Calculated properties

crystal	space group	measured	method	remark	result
In2Al2PAs3	Amm2, orthorhombic	-	SevenNet-l3i5 (machine-learned potential)	-	shear modulus (Hill average) 28.91 GPa; Young's modulus (Hill average) 74.41 GPa; energy of mixing from In4PAs3 and Al4PAs3 in the Amm2 structure 6.500 meV/atom; Poisson's ratio (Hill average) 0.287; Vickers hardness (empirical estimate) 4.365 GPa; longitudinal speed of sound in a polycrystal 4.711 km/s
ScInAlGaO6	R3	-	PBEsol	-	shear modulus (Hill average) 85.53 GPa; Young's modulus (Hill average) 224.6 GPa; elastic constant C11 341.5 GPa; elastic constant C12 164.7 GPa; elastic constant C13 123.1 GPa; elastic constant C33 303.9 GPa
Pb2TlCsBr6	Pmn21, orthorhombic	-	PET-OMAD-S (machine-learned potential)	-	shear modulus (Hill average) 6.97 GPa; Young's modulus (Hill average) 18.30 GPa; highest zone-centre vibration of the computed cell 142.5 cm⁻¹; Poisson's ratio (Hill average) 0.313; longitudinal speed of sound in a polycrystal 2.079 km/s; transverse speed of sound in a polycrystal 1.085 km/s
PbCdSeTe	R3m	-	PET-MAD-S 1.6 (machine-learned potential)	-	shear modulus (Hill average) 17.85 GPa; Young's modulus (Hill average) 47.56 GPa; elastic constant C11 72.55 GPa; elastic constant C12 38.37 GPa; elastic constant C13 33.87 GPa; elastic constant C33 69.14 GPa
barium iron niobate (Ba2FeNbO6)	P4/mmm, tetragonal	-	MACE-MPA-0 (machine-learned potential)	not the ground state	shear modulus (Hill average) 77.53 GPa; Young's modulus (Hill average) 195.9 GPa; elastic constant C11 257.3 GPa; elastic constant C12 92.04 GPa; elastic constant C13 92.85 GPa; elastic constant C33 186.5 GPa
Zn3Ba3As2TeO14	P321, trigonal	-	MACE-MPA-0 (machine-learned potential)	-	shear modulus (Hill average) 29.54 GPa; Young's modulus (Hill average) 78.10 GPa; elastic constant C11 96.52 GPa; elastic constant C12 50.20 GPa; elastic constant C13 58.45 GPa; elastic constant C33 149.3 GPa
Ca3CO	Pm-3m, cubic	-	PBE	-	shear modulus (Hill average) 50.88 GPa; Young's modulus (Hill average) 120.7 GPa; elastic constant C11 158.7 GPa; elastic constant C12 16.59 GPa; elastic constant C44 40.59 GPa; Poisson's ratio (Hill average) 0.186
CsCl-type CuY	-	C11 = 116 GPa, C12 = 48.4 GPa (300 K, experiment quoted from Morris et al. 2004), C44 = 32.3 GPa (300 K, experiment quoted from Morris et al. 2004), Poisson's ratio = 0.3 (from measured elastic constants)	SevenNet-l3i5 (machine-learned potential)	-	shear modulus (Hill average) 23.94 GPa; Young's modulus (Hill average) 64.41 GPa; elastic constant C11 102.4 GPa; elastic constant C12 52.75 GPa; elastic constant C44 23.36 GPa; Poisson's ratio (Hill average) 0.345